First-principles data

crystal, symmetry, method, result, expt.
La11 O24 Y5, C2, r2SCAN + SOC, r2SCAN gap with the coupling 3.55 eV, -
Al1 Sr1, P6₃/mmc, r2SCAN+rVV10, field gradient Vzz (Sr) -0.18 ×10²¹ V/m²; field gradient's asymmetry (Sr) 0.00; quadrupole coupling size (Sr) 1.35 MHz; highest NQR line (Sr) 0.225 MHz, -
Sr2Au9Bi, R-3m, HSE06, calculated band gap 0.00 eV, -
Ge7Si9, P1, r²SCAN, elastic constant (C44) 76.6 GPa; elastic constant (C55) 76.6 GPa; elastic constant (C66) 48.5 GPa; elastic constant (C14) 0.0 GPa; elastic constant (C15) 0.0 GPa; elastic constant (C16) 0.0 GPa, -
rock-salt chromium nitride, Fm-3m, r²SCAN, gap slope with pressure -4.8 meV/GPa; calculated gap slope with log volume 1.28 eV; calculated least direct gap slope with log volume 0.79 eV; log moment slope with log volume 0.50; hydrostatic bulk modulus 266 GPa, "bulk modulus 257 GPa (powder, 300 K, synchrotron X-ray diffraction in a large-volume press)"
Ag1 Ba1 S6 Sn2, C2/c, r2SCAN+rVV10, states at the Fermi level 0.32 per eV per atom, -
Ca3MoN3, Cmcm, r²SCAN, nearest neighbours (Mo–N) 1.89 Å; nearest neighbours (Ca–N) 2.41 Å, -
Al1 F6 In1, C2/m, HSE06, calculated band gap 7.32 eV, -
Ba2In3Ge2, C2/m, r²SCAN, plasma frequency 3.36 eV; rms Fermi velocity 5.75 ×10⁵ m/s; resistivity times mean free path 27.8 ×10⁻¹⁶ Ω m²; lowest plasma frequency 3.10 eV; highest plasma frequency 3.81 eV; resistivity times mean free path along best axis 21.9 ×10⁻¹⁶ Ω m², -
Mg7 Pd2 Zn2, C2/m, r²SCAN, nearest neighbours (Mg–Pd) 2.66 Å; nearest neighbours (Pd–Zn) 2.73 Å, -
C1 In1 Y2, R-3m, r²SCAN, permittivity at 633 nm (ε1) 2.0; permittivity at 633 nm (ε2) 9.0, -
Au1 Ga1 Ni1, Cmcm, r²SCAN, unscreened plasma energy of free electrons 5.52 eV; least unscreened plasma energy over polarisations 4.74 eV; lowest plasmon 13.01 eV; plasmonic quality −ε1/ε2 at 633 nm 0.28; sunlight absorbed by an opaque piece 37 %; daylight through a 10 nm film 30 %, -
Mg1 Ni4 Zn8, I4/mmm, r²SCAN, wavelength (dip in reflectance) 460 nm; reflectance (dip in reflectance) 49 %, -
As1 Au4 Ca1, F-43m, r²SCAN, permittivity at 633 nm (ε1) 20; permittivity at 633 nm (ε2) 26, -
La1 Sc1 Se2, R-3m, r²SCAN, interband ε2 (0.5 eV) 45; interband ε2 (0.75 eV) 8.7; interband ε2 (1 eV) 4.0; interband ε2 (1.25 eV) 2.9; interband ε2 (1.5 eV) 2.6; interband ε2 (2 eV) 2.5, -
Cl3 O1 V1, Pnma, r2SCAN+rVV10, elastic constant (C44) 1.1 GPa; elastic constant (C55) 8.7 GPa; elastic constant (C66) 8.4 GPa, -
Al3 Ga7, C2/m, r²SCAN, permittivity at 633 nm (ε1) -62; permittivity at 633 nm (ε2) 18, -
C8H14O5, P21, r2SCAN+rVV10, "electrons per atom (filled shells, C 2p) 2.6; band centre from the valence band top (filled shells, C 2p) -5.26 eV; electrons per atom (filled shells, H 1s) 0.7; band centre from the valence band top (filled shells, H 1s) -5.21 eV; electrons per atom (filled shells, O 2p) 4.4; band centre from the valence band top (filled shells, O 2p) -3.62 eV", -
YZnInTe3, Pnma, r2SCAN+rVV10, formation energy -0.92 eV/atom, -
Nb1 P2 S8, Cmce, r2SCAN+rVV10, field gradient Vzz (Nb) 4.26 ×10²¹ V/m²; field gradient's asymmetry (Nb) 0.62; quadrupole coupling size (Nb) 33.0 MHz; highest NQR line (Nb) 5.32 MHz; field gradient Vzz (P) -3.04 ×10²¹ V/m²; field gradient's asymmetry (P) 0.58, -
Ga1 La2 Mg3 Ni2, Cm, r²SCAN, nearest neighbours (La–Ni) 2.55 Å; nearest neighbours (Ni–Ga) 2.57 Å; nearest neighbours (Mg–Ni) 2.60 Å, -
Br6 Cs1 Pb1 Y1, P312, r2SCAN+rVV10, field gradient Vzz (Y) -1.07 ×10²¹ V/m²; field gradient's asymmetry (Y) 0.00; field gradient Vzz (Br) -9.41 ×10²¹ V/m²; field gradient's asymmetry (Br) 0.52; quadrupole coupling size (Br) 70.2 MHz; highest NQR line (Br) 36.6 MHz, -
La3 Sn2 Zn1, Pnma, r²SCAN, "electrons per atom (filled shells, Sn 5s) 1.4; band centre from the Fermi level (filled shells, Sn 5s) -7.17 eV; electrons per atom (filled shells, Sn 5p) 3.2; band centre from the Fermi level (filled shells, Sn 5p) -1.69 eV", -
Au1 Rb1 Se2, P4/mbm, r2SCAN+rVV10, electron density of states mass 3.1 m_e; effective density of conduction states at 300 K 1.4e+20 per cm³; distance to the next conduction band 0.00 eV; hole mass 2.7 m_e; hole density of states mass 3.5 m_e; effective density of valence states at 300 K 1.6e+20 per cm³, -